PET-OMAD-S (machine-learned potential) gives cubic Laves phase LaNi<sub>2</sub> (-1.5% biaxial strain in the (001) plane) (remark: without LO-TO splitting) a highest zone-center phonon frequency of 239 cm⁻¹.
PBE+D3(BJ) predicts that LiI in Fm-3m (remark: without LO-TO splitting) has a highest zone-center phonon frequency of 168 cm⁻¹. Experiment gives LiI (Fm-3m) a highest zone-centre phonon of 144 cm⁻¹ (film, far-infrared transmission).
PET-OMat-S (machine-learned potential) predicts that Ge<sub>2</sub>Si in Fm-3m (remark: without LO-TO splitting) has a highest zone-center phonon frequency of 215 cm⁻¹.
PBEsol gives Ti<sub>3</sub>AuC in Pm-3m (remark: without LO-TO splitting) a highest zone-center phonon frequency of 707 cm⁻¹.
MACE-MPA-0 (machine-learned potential) predicts that LaLuAl2O6 in I-42m (remark: without LO-TO splitting) has a highest zone-center phonon frequency of 748 cm⁻¹.
SevenNet-l3i5+D3(BJ) (machine-learned potential) gives Cs<sub>2</sub>CdZnO<sub>3</sub> in Pc (remark: without LO-TO splitting) a highest zone-center phonon frequency of 484 cm⁻¹.
GFN1-xTB (tight binding) gives ordered Si<sub>0.1875</sub>Ge<sub>0.8125</sub> in P3m1 (remark: without LO-TO splitting) a highest zone-center phonon frequency of 320 cm⁻¹.
PBEsol predicts that ordered Ga<sub>0.5</sub>Al<sub>0.5</sub>N in P3m1 (-1% biaxial strain in the (11-20) plane) (remark: without LO-TO splitting) has a highest zone-center phonon frequency of 714 cm⁻¹.